Simulation summary

Calculations on Ba2Co2O5 (I4/mmm) with HSE06 hybrid DFT yield a calculated bandgap energy of 0.00 eV.

Calculations on the Os-Mn-Ga compound Os₂MnGa (Fm-3m) with r2SCAN meta-GGA yield a calculated bandgap energy of 0.00 eV.

With r2SCAN meta-GGA, we obtain for the uranium niobium antimonide U₃NbSb₅ (P6₃/mcm) a calculated bandgap energy of 0.00 eV.

With an optimally tuned hybrid, we obtain for CaCO3·6H2O (C2/c) a calculated bandgap energy of 9.52 eV.

With r2SCAN meta-GGA, we obtain for the lithium cobalt oxide Li₅Co₃O₈ (R-3m) a calculated bandgap energy of 0.00 eV.

Calculations on the calcium silver phosphide CaAgP (P6₃/mmc) with HSE06 hybrid DFT yield a calculated bandgap energy of 0.83 eV.

Calculations on the silver vanadium sulfide Ag₃VS₄ (Pmn2₁) with HSE06 hybrid DFT yield a calculated bandgap energy of 1.33 eV.

Calculations on CrO(SeO₄) (C2/c) with r2SCAN+rVV10 yield a calculated bandgap energy of 0.00 eV.

Calculations on the barium molybdenum sulfide BaMo₃S₃ (P6₃/m) with r2SCAN meta-GGA yield a calculated bandgap energy of 0.00 eV.

Calculations on Cu2CdI4 (I-42m) with DD-r2SCANH with spin-orbit coupling yield a calculated bandgap energy of 2.95 eV.

Calculations on L12 ScPd3 (Pm-3m) with r2SCAN meta-GGA yield a calculated bandgap energy of 0.00 eV.

With HSE06 hybrid DFT, we obtain for the strontium magnesium carbide SrMgC₄ (P4₂/nnm) a calculated bandgap energy of 4.40 eV.

Calculations on cubic perovskite cesium calcium chloride (Pm-3m) with HSE06 hybrid DFT yield a calculated bandgap energy of 6.85 eV.

With r2SCAN meta-GGA, we obtain for PaTc3C (Pm-3m) a calculated bandgap energy of 0.00 eV.

Calculations on the yttrium scandium sulfide YSc₃S₆ (C2/m) with r2SCAN meta-GGA yield a calculated bandgap energy of 1.59 eV.

Calculations on the lanthanum molybdenum nitride LaMoN₃ (R3c) with HSE06 hybrid DFT yield a calculated bandgap energy of 1.93 eV.

Calculations on the cesium cobalt oxide Cs₂Co₂O₅ (Cm) with r2SCAN+U yield a calculated bandgap energy of 1.77 eV.

Calculations on c-boron arsenide with HSE06 hybrid DFT yield a calculated bandgap energy of 1.83 eV. Measurements on BAs (F-43m) find a band gap of 1.82 eV (cubic (zinc blende), single crystal, 300 K, UV-visible absorption).

Calculations on the lithium palladium oxide Li₄PdO₄ (Pc) with r2SCAN meta-GGA yield a calculated bandgap energy of 1.60 eV.

With HSE06 hybrid DFT, we obtain for ordered Hg₀.₅Cd₀.₅Se (R3m) a calculated bandgap energy of 0.53 eV.

With DD-r2SCANH with spin-orbit coupling, we obtain for Cs₂PbBr₂Cl₄ (I4/mmm) a calculated bandgap energy of 2.79 eV.

With r2SCAN+U, we obtain for the copper cobalt oxide Cu₃Co₃O₈ (P-4m2) a calculated bandgap energy of 0.00 eV.

Calculations on titanium dibromide (P-3m1) with r2SCANh yield a calculated bandgap energy of 2.14 eV.

Calculations on MnReBr6 (P-31m) with r2SCAN+U+rVV10 yield a calculated bandgap energy of 1.63 eV.

With r2SCAN meta-GGA, we obtain for KCr3SeS4 (C2/m) a calculated bandgap energy of 0.73 eV.

Calculations on Na2CdF4 (Cmmm) with r2SCAN meta-GGA yield a calculated bandgap energy of 4.90 eV.

Calculations on Li2CoO2 (P-3m1) with r2SCAN meta-GGA yield a calculated bandgap energy of 1.29 eV.

Calculations on the potassium calcium zirconium selenide K₂CaZrSe₄ (C2/m) with r2SCAN+rVV10 yield a calculated bandgap energy of 1.12 eV.

With HSE06 hybrid DFT, we obtain for BaMgGe (Pnma) a calculated bandgap energy of 0.38 eV.

Calculations on the K-Na-Pt-Cu compound KNaPt₅Cu₂ (R-3m) with r2SCAN meta-GGA yield a calculated bandgap energy of 0.00 eV.

Calculations on Cs3LaCl6 (R-3c) with HSE06 hybrid DFT yield a calculated bandgap energy of 6.54 eV.

Calculations on YBi₂O₄Cl (P4/mmm) with HSE06 hybrid DFT yield a calculated bandgap energy of 2.37 eV. As measured, it has a band gap of 2.5 eV (powder, diffuse reflectance).